Calculated properties

Q: What does r2SCAN+rVV10 give for CsAuTe [Pmma]?
A: The formation energy is -0.79 eV/atom.

Q: What does r2SCAN give for Hf2CuGe2 [C2/m]?
A: The bulk modulus is 149 GPa.

Q: What does r2SCAN give for BaFeTeO6 [C2]?
A: The formation energy is -1.79 eV/atom.

Task: estimate the G0W0 with spin-orbit coupling result for ordered Ga0.2Al0.8Sb [Imm2].
Answer: calculated band gap 1.56 eV
As measured, Ga0.2Al0.8Sb (alloy, F-43m) has a band gap of 1.49 eV (300 K, cast ingot, p-type 8.6e17 to 2.8e18 cm-3, optical).

Q: What does r2SCAN+rVV10 give for InSbTe3 [R3m]?
A: The free path beyond which half of the heat is carried at 300 K by the Boltzmann equation in r2SCAN is 10.0 nm, the mean lattice thermal conductivity with one isotope of each element at 300 K by the Boltzmann equation in r2SCAN is 0.75 W/(m K), the share of the heat-carrying phonons' scattering that is by four-phonon collisions at 300 K by the Boltzmann equation in r2SCAN is 12.0 % and the lattice thermal conductivity in r2SCAN with dispersion forces at 300 K in the best direction is 1.0 W/(m K).

Task: estimate the r2SCAN+rVV10 result for As4SeS2 [R-3m].
Answer: formation energy -0.04 eV/atom

Task: estimate the G₀W₀@r2SCAN (with r2SCAN's spin-orbit coupling added) result for α-PbO.
Answer: calculated least direct gap by G0W0 with spin-orbit coupling 3.34 eV and calculated excess of the least direct gap over the band gap by G0W0 with spin-orbit coupling 1.16 eV

Task: estimate the r2SCAN result for GdIrGe2 [Immm] (remark: the magnetic order is undecided).
Answer: net magnetic moment 0.00 μB/atom

Q: What does vdW-DF3-opt2 give for Hf2NbTc3 [P4/mmm]?
A: The calculated band gap is 0.00 eV.

Q: What does HSE06 give for Ag2TiTe3 [C2/m]?
A: The calculated band gap is 0.67 eV.

Task: estimate the r2SCAN result for Rb6AlSb3 [P21/m].
Answer: lattice thermal conductivity along a at 300 K by the Boltzmann equation in r2SCAN 0.27 W/(m K), lattice thermal conductivity along b at 300 K by the Boltzmann equation in r2SCAN 0.36 W/(m K), lattice thermal conductivity along c at 300 K by the Boltzmann equation in r2SCAN 0.31 W/(m K), free path beyond which half of the heat is carried at 300 K by the Boltzmann equation in r2SCAN 6.3 nm, mean lattice thermal conductivity with one isotope of each element at 300 K by the Boltzmann equation in r2SCAN 0.31 W/(m K) and share of the heat-carrying phonons' scattering that is by four-phonon collisions at 300 K by the Boltzmann equation in r2SCAN 17.4 %

Task: estimate the PBEsol, with HSE06's band energies result for CdSiP2 [I-42d].
Answer: acoustic phonons' share of the electrons' resistance, to the nearest 5% 20 %, momentum relaxation time of electrons 100 fs, electron mobility from full matrix elements, along the best axis 600 cm²/(V s), size of the Seebeck coefficient with 10¹⁸ electrons per cm³, by that model 320 μV/K, electrons' density-of-states mass on HSE06's bands 0.36 mₑ and electron mobility in the basal plane, where the crystal is tetragonal, trigonal or hexagonal 600 cm²/(V s)

Task: estimate the r2SCAN result for La3As2Se [Immm].
Answer: density 6.09 g/cm³, energy above competing phases -5 meV/atom, cohesive energy 5.38 eV/atom and states at Fermi level 0.31 per eV per atom

Q: What does r2SCAN give for Ti2Nb2C3 [C2/m]?
A: The phonon-limited resistivity at 300 K along the best direction in r2SCAN is 20.63 μΩ cm.

Q: What does r2SCAN give for Sr2La2O5 [Cmce]?
A: The lattice thermal conductivity along a at 300 K by the Boltzmann equation in r2SCAN is 2.28 W/(m K), the lattice thermal conductivity along b at 300 K by the Boltzmann equation in r2SCAN is 1.88 W/(m K), the lattice thermal conductivity along c at 300 K by the Boltzmann equation in r2SCAN is 2.30 W/(m K), the free path beyond which half of the heat is carried at 300 K by the Boltzmann equation in r2SCAN is 10.3 nm, the mean lattice thermal conductivity with one isotope of each element at 300 K by the Boltzmann equation in r2SCAN is 2.15 W/(m K) and the share of the heat-carrying phonons' scattering that is by four-phonon collisions at 300 K by the Boltzmann equation in r2SCAN is 10.7 %.

Task: estimate the HSE06 result for MgBeSe2 [I-42d].
Answer: lattice thermal conductivity along a at 300 K by the Boltzmann equation in HSE06 20.04 W/(m K), lattice thermal conductivity along b at 300 K by the Boltzmann equation in HSE06 20.04 W/(m K), lattice thermal conductivity along c at 300 K by the Boltzmann equation in HSE06 17.34 W/(m K), free path beyond which half of the heat is carried at 300 K by the Boltzmann equation in HSE06 123.6 nm, mean lattice thermal conductivity with one isotope of each element at 300 K by the Boltzmann equation in HSE06 21.08 W/(m K) and share of the heat-carrying phonons' scattering that is by four-phonon collisions at 300 K by the Boltzmann equation in HSE06 7.4 %

Q: What does r2SCAN give for AgIn [Pm-3m]?
A: The calculated band gap is 0.00 eV.

Task: estimate the r2SCAN result for CoPt3O6 [Cmmm].
Answer: largest atomic moment 2.60 μB, magnetisation 0.00 T and lead of parallel spins over the best other order -6 meV per magnetic atom

Task: estimate the G₀W₀@r2SCAN (with r2SCAN's spin-orbit coupling added) result for Sr3InP3 [Pnma].
Answer: calculated least direct gap by G0W0 with spin-orbit coupling 1.73 eV and calculated excess of the least direct gap over the band gap by G0W0 with spin-orbit coupling 0.00 eV

Q: What does r2SCAN give for Ir3Si5 [P21/c]?
A: The volume is 14.8 Å³/atom.

Task: estimate the HSE06 result for Pt2AlO6 [Pnnm].
Answer: calculated band gap 0.00 eV

Q: What does HSE06 give for ZrSi2O6 [C2/c] (temperature: 300)?
A: The lattice thermal conductivity in its best direction at 300 K by the Boltzmann equation in HSE06 is 12.92 W/(m K), the mean lattice thermal conductivity with one isotope of each element at 300 K by the Boltzmann equation in HSE06 is 10.08 W/(m K), the share of the heat-carrying phonons' scattering that is by four-phonon collisions at 300 K by the Boltzmann equation in HSE06 is 11.8 %, the free path beyond which half of the heat is carried at 300 K by the Boltzmann equation in HSE06 is 47.8 nm, the lattice thermal conductivity along a at 300 K by the Boltzmann equation in HSE06 is 8.78 W/(m K) and the lattice thermal conductivity along b at 300 K by the Boltzmann equation in HSE06 is 8.95 W/(m K).

Q: What does HSE06 give for BaTiOF4 [Pbcm]?
A: The electronic permittivity is 2.81, the lowest optical vibration at Γ is 41 cm⁻¹ and the highest vibration at Γ, with the longitudinal shift is 876 cm⁻¹.

Task: estimate the r2SCAN with independent particles and r2SCANh's gap, where absorption reaches 1 per μm result for KHoO2 [R-3m] (gap: own, wavelength: 589, thickness: 500) (remark: by direct transitions alone, 0.23 eV above the indirect gap).
Answer: photon energy at which absorption reaches 1 per μm 5.60 eV

Q: What does r2SCAN, with HSE06's ε∞ give for Ba2Cu(AsO4)2 [C2/m]?
A: The highest vibration at Γ, with the longitudinal shift is 908 cm⁻¹ and the static birefringence is 0.275.

Task: estimate the QSGW with the vertex result for chalcopyrite MgSiP2.
Answer: band gap by QSGW with the vertex 2.35 eV and least direct gap by QSGW with the vertex 2.35 eV
Experimentally, it has a band gap of 2.2 eV and a band gap of 2.03 eV (chalcopyrite).

Q: What does r2SCAN's bands fitted to HSE06's (with spin-orbit coupling) give for MgZn4Se5 [I-4] (temperature: 600, bands: hse06, carriers: electrons, doping: 19)?
A: The band gap of the bands used, in HSE06 with spin-orbit coupling is 2.44 eV.

Q: What does r2SCAN+rVV10 give for AgCuHgGeSe4 [I-4]?
A: The formation energy is -0.25 eV/atom.

Task: estimate the Boltzmann equation in r2SCAN+rVV10, with Zn's mass set to 24.3 result for ZnIn2SnP4 [I-42m] (temperature: 300, mass of: Zn, mass: 24.3).
Answer: share of the lattice thermal conductivity that is tunnelling between modes at 300 K by the Boltzmann equation in r2SCAN, with one element's mass changed 0.20 %, share of the heat-carrying phonons' scattering that is by four-phonon collisions at 300 K by the Boltzmann equation in r2SCAN, with one element's mass changed 20.2 %, free path beyond which half of the heat is carried at 300 K by the Boltzmann equation in r2SCAN, with one element's mass changed 402.4 nm, lattice thermal conductivity along a at 300 K by the Boltzmann equation in r2SCAN, with one element's mass changed 31.89 W/(m K), lattice thermal conductivity along b at 300 K by the Boltzmann equation in r2SCAN, with one element's mass changed 31.89 W/(m K) and lattice thermal conductivity along c at 300 K by the Boltzmann equation in r2SCAN, with one element's mass changed 30.71 W/(m K)

Q: What does AMSET without the carriers' screening of phonons (r2SCAN's bands fitted to HSE06's, with spin-orbit coupling) give for Tl2HgSnTe4 [I-42m]?
A: The share of polar phonons in the pure crystal's scattering of electrons at 900 K is 97 %, the ratio of the best axis's peak power factor with electrons at 900 K by AMSET to the worst axis's at that doping is 1.4, the peak power factor with electrons at 900 K by AMSET along the best axis is 18.9 μW/(cm K²), the conductivity with 10¹⁹ electrons per cm³ at 900 K by AMSET is 84 S/cm and the mobility with 10¹⁹ electrons per cm³ at 900 K by AMSET is 46 cm²/(V s).

Q: What does r2SCANh give for MgZnSi2P4 [I-4] (remark: without LO-TO splitting)?
A: The highest zone-center phonon frequency is 489 cm-1.

Task: estimate the r2SCAN result for SrSc4O6 [Cmcm].
Answer: net magnetic moment 0.00 μB/atom